Calculated properties

ilmenite-type calcium stannate, Ir-for-Sn substitution (Ir_Sn), 1 out of 8
functional: PBEsol
net spin magnetisation per cell: 1 μ_B
highest spin moment of any atom: 0.525 μ_B

BaZrO3 (space group I4/mcm), Pb substituting for Zr, 1 in 8
functional: r2SCAN
calculated largest gap near EF: 3.100 eV
calculated energy gap between occupied and unoccupied states: 3.100 eV
experiment: undoped BaZrO3 (perovskite, Pm-3m): band gap 5.0 eV (powder, optical spectroscopy)

W₂SiN (space group P2, no. 3)
functional: PET-MAD-S 1.6 (machine-learned potential)
bulk modulus B: 261 GPa

InGaB2As4 (space group P1), (010) surface, 7.4 Å film
functional: HSE06
surface formation energy: 0.55 J/m2

Y4SiGeS2 (space group I-4m2), (100) surface, 8.5 Å film
functional: SG4
electronic DOS in a window of about ±0.2 eV centered on the Fermi energy: 0.268 states/eV per atom

delta-tungsten mononitride
functional: r2SCAN
lattice parameter a: 2.851 Å
lattice parameter c: 2.910 Å
ρ: 16.04 g/cm³
mean nearest-neighbour distance: 2.197 Å
mean bond length at the N site for 6-fold coordination: 2.197 Å
experiment: a = 2.893, c = 2.826 Å (simple hexagonal, 298 K), density 15940 kg/m³ (hexagonal)

LaRhGe, thin (112̄0)-oriented layer, ca. 8 Å thick, in the ordered crystal's own setting, outermost Ge sites occupied by Si
functional: PBEsol
mean nearest-neighbour distance: 2.536 Å
vertical distance between the top and bottom atoms: 6.572 Å
nearest-neighbour separation between a substitutional atom and the host film: 2.303 Å

Sr₃Ca₂Al₅Sn (space group P6̄m2, no. 187)
functional: AM05
electronic DOS in a window of about ±0.4 eV centered on the Fermi energy: 0.443 states/eV per atom

(1 1 0)-oriented Fe₇Co surface (space group Fmmm, no. 69), 9.9 Å thick film
functional: PBEsol
remark: doubtful
magnetic moment per atom: 0.80 μB/atom

epsilon-indium monoselenide, two-dimensional structure, layer count 2
functional: r²SCAN+D3(BJ)
E_vac − E_VBM: 5.91 eV

(0 0 1)-oriented Ca₂RuSi₂ surface (space group C2/m, no. 12), 8.8 Å thick film
functional: r2SCAN
electronic DOS in a window of about ±0.2 eV centered on the Fermi energy: 0.717 states/eV per atom

SrBi₂O₄ (space group C2/m, no. 12), S-for-O substitution (S_O) (site 2 of 4), with 12.5% sulfur
functional: r²SCAN0
calculated largest gap near EF: 4.207 eV
calculated energy gap between occupied and unoccupied states: 4.207 eV

SrLa₂AlO (space group P2/m, no. 10), N-for-O substitution (N_O), 1 out of 6
functional: r2SCAN
lattice parameter a: 5.072 Å
b-axis length: 5.102 Å
lattice parameter c: 5.073 Å
mean dopant–neighbour distance over the 6 closest atoms: 2.516 Å
per-atom volume change ΔV/V0: 0.735 %

(0 0 1)-oriented Pd₆Al₅ surface (space group Immm, no. 71), 6.4 Å thick film
functional: r²SCAN+rVV10+SOC
remark: doubtful
electronic DOS in a window of about ±0.2 eV centered on the Fermi energy: 0.388 states/eV per atom

ytterbium niobate (space group I4₁/amd, no. 141)
functional: r2SCAN
mean atomic volume: 13.9 Å3/atom

HgSe (space group Pnma)
functional: r²SCAN+D3(BJ)
hole effective mass (harmonic mean over directions): 0.637 m₀
G_VRH: 9.54 GPa
Young's modulus (Voigt–Reuss–Hill average): 24.96 GPa
Poisson's ratio (Voigt–Reuss–Hill average): 0.308
experiment: HgSe (F-43m): shear modulus 14.8 GPa (isotropic average of measured elastic constants), Poisson's ratio 0.361 (isotropic average of measured elastic constants); HgSe (zinc blende, F-43m): hole mass 0.78 m_e (single value)